Simulation summary

formula	symmetry	case	method	remark	result	measured
CdSnSSe	Pmm2	-	r²SCAN+rVV10	-	DOS within ~0.2 eV of EF 0.184 states/eV per atom	-
Li2MnGeSe4	I-42m	spins up-up-down	DFT-r2SCAN	-	net magnetic moment μ 0.21 μB per atom	-
Ta2Ir2Zn	P4/mbm	-	DFT-r2SCAN	-	density ρ 16.05 g/cm³; nearest-neighbor distance averaged over all atoms 2.689 Å; cell parameter a 7.553 Å; c-axis length 2.943 Å; avg. NN distance at the Ta site (6 neighbors) 2.669 Å	-
LaAg2Cd2	I4/mmm	-	SG4	-	DOS within ~0.2 eV of EF 0.698 states/eV per atom	-
PbCdTeSe	P4/mmm	-	DFT-HSE06	doubtful: it includes the strain energy of another functional's geometry	heat of formation -0.42 eV/atom	-
BeHgGe2As4	I-42m	-	DFT-r2SCAN	-	density ρ 6.072 g/cm³; nearest-neighbor distance averaged over all atoms 2.347 Å; cell parameter a 5.649 Å; c-axis length 11.22 Å; avg. NN distance at the Hg site (4 neighbors) 2.588 Å	-
LiAgWO4	I-4	-	DFT-PBEsol	-	εs 6.0	-
HfTiAu2Cu2In2	I-4	-	MACE-MPA-0 (machine-learned potential)	-	heat of formation -0.14 eV/atom	-
ZrNi2As2	I4/mmm	-	RPA@r²SCAN	-	heat of formation -0.53 eV/atom	-
6H-ZnS	-	+1% biaxial strain in the (10-10) plane	Stillinger-Weber (force field)	-	mean atomic volume 19.9 Å^3/atom	unstrained ZnS (10-layer polytype, P63mc): volume = 19.76 Å³/atom (diffraction)
FeNi2Ga	P4/mmm	at 5 GPa	DFT-HSE06	-	computed bandgap 0.00 eV	-
Sr2IrH5	I4mm	-	mBJ	doubtful	effective mass of electrons 1.21 m_0	-
Y4SnN5	I4/m	-	DFT-HSE06	doubtful: it includes the strain energy of another functional's geometry	heat of formation -1.35 eV/atom	-
vacancy-ordered double perovskite Rb2PtCl6	Fm-3m	+1% biaxial strain in the (001) plane	DD-RSH-CAM	-	computed bandgap 4.98 eV	-
NaMnSi2O6	C2/c	spins ferromagnetic	DFT-r2SCAN	-	largest local magnetic moment (spin contribution) 3.715 μ_B	-
CoPd3Ni3	R3m	-	DFT-r2SCAN	-	DOS within ~0.2 eV of EF 0.949 states/eV per atom; spin polarization near the Fermi level -67.06 %; largest local magnetic moment (spin contribution) 2.086 μ_B	-
ScSiSe3	P-31m	-	DFT (LDA)	-	bulk elastic modulus 33 GPa	-
UCu2Si2	P4/nmm	-	DFT-PBEsol	-	heat of formation -0.24 eV/atom	-
W4S6TeSe	P1	-	PET-OMat-S+D3(BJ) (machine-learned potential)	-	bulk elastic modulus 56 GPa	-
Sr2PdLiAs2	P-6m2	-	OFR2	doubtful: it includes the strain energy of another functional's geometry	heat of formation -1.04 eV/atom	-
Al3NbW2Ag2	Pmm2	at 3 GPa	DFT-HSE06	-	mean atomic volume 15.9 Å^3/atom	-
VZrPt2S8	P3m1	at 1.5 GPa	PBEsol+DMFT	-	computed bandgap 0.00 eV	-
Cu9In2Ge	P4/mmm	-	DFT-r2SCAN	-	cell parameter a 3.770 Å; c-axis length 11.25 Å; density ρ 9.081 g/cm³; nearest-neighbor distance averaged over all atoms 2.617 Å	-
BeSnPSb	Cc	-	DFT-HSE06	-	computed bandgap 0.65 eV	-
C12H12Cl4N2Pd	P-1	-	DFT-PBEsol	-	computed minimum direct band gap 1.121 eV	-
CrAs2	Pnn2	-	DFT-r2SCAN	-	cell parameter a 5.412 Å; cell parameter along the b axis 6.354 Å; c-axis length 3.095 Å; density ρ 6.299 g/cm³; nearest-neighbor distance averaged over all atoms 2.457 Å; minimum first-shell coordination distance d_min of As 2.440 Å	-
Y2CoNi	P4/mmm	-	SevenNet-l3i5 (machine-learned potential)	-	bulk elastic modulus 86 GPa	-
alpha-Ti	P6_3/mmc	-	PET-OMat-S (machine-learned potential)	-	mean atomic volume 17.3 Å^3/atom	volume = 17.66 Å³/atom (diffraction)
Nb5Pb	Cmmm	+1.2% shear strain between [001] and [100]	DFT-PBEsol	-	DOS within ~0.2 eV of EF 0.849 states/eV per atom; E(ε) − E(0) 0.681 meV/atom; shear stress τ 0.986 GPa	-
UFe4Si4	I4/m	-	DFT-r2SCAN	not the ground state	DOS within ~0.2 eV of EF 0.461 states/eV per atom; spin polarization near the Fermi level -0.65 %; largest local magnetic moment (spin contribution) 2.085 μ_B	-
Ti3In	I4/mmm	-	MS-PBEl	-	DOS within ~0.2 eV of EF 0.837 states/eV per atom; mean Fermi speed 2.617 10⁵ m/s	-
Cu2CdSnTe4	I-42m	+2.4% biaxial strain in the (110) plane	B3PW91	-	computed minimum direct band gap 0.689 eV	-